- hafnium titanate (HfTiO4) in I-4m2, (100) slab, 3.9 Å thick: PBE+U valence band maximum below the vacuum level 7.11 eV
- Zn5SSe2Te2 (11-20) surface in R3m, 8.3 Å thick: DFT-PBE surface energy γ 0.21 J/m^2
- YSc3Al2N6 in C2: DFT-PBE density ρ 4.485 g/cm³, mean nearest-neighbour (NN) spacing 2.139 Å, lattice parameter along the a axis 5.534 Å, lattice parameter b 9.384 Å, unit-cell parameter c 5.526 Å, conventional unit cell angle β 111.0 deg
- alpha-elemental iron (111) surface, 6.6 Å thick: DFT-PBE WF 3.94 eV; vs experiment: work function 4.81 eV ((111) face)